Simulation summary

Compound & Space group & Method & Result & experiment \\
\hline
Hf₃ZrN₄ & C2/m, monoclinic & PET-OMat-S (machine-learned potential) & Voigt–Reuss–Hill shear modulus 134.4 GPa; aggregate Young's modulus Y (VRH) 341.7 GPa; Hill-averaged Poisson ratio 0.272; longitudinal sound velocity vl (polycrystalline) 5.967 km s⁻¹; polycrystalline transverse sound velocity 3.341 km s⁻¹; ΘD (elastic) 486.7 K & - \\
hexagonal gallium monophosphide & - & PBEsol & Voigt–Reuss–Hill shear modulus 52.31 GPa; aggregate Young's modulus Y (VRH) 130.2 GPa; C11 161.4 GPa; C12 53.93 GPa; C13 36.40 GPa & GaP (F-43m): shear modulus 55.3 GPa (isotropic average of measured elastic constants), Young's modulus 139 GPa (polycrystal, 298 K) \\
K₃Br₂I & P6̄m2, hexagonal & SevenNet-0 (machine-learned potential) & Voigt–Reuss–Hill shear modulus 5.10 GPa; aggregate Young's modulus Y (VRH) 12.77 GPa; C11 13.97 GPa; C12 4.96 GPa; C13 4.66 GPa; C33 22.22 GPa & - \\
MoRuN2 & P63/mmc & PET-OMat-S (machine-learned potential) & Voigt–Reuss–Hill shear modulus 114.2 GPa; aggregate Young's modulus Y (VRH) 302.3 GPa; C11 469.2 GPa; C12 216.2 GPa; C13 157.6 GPa; C33 562.1 GPa & - \\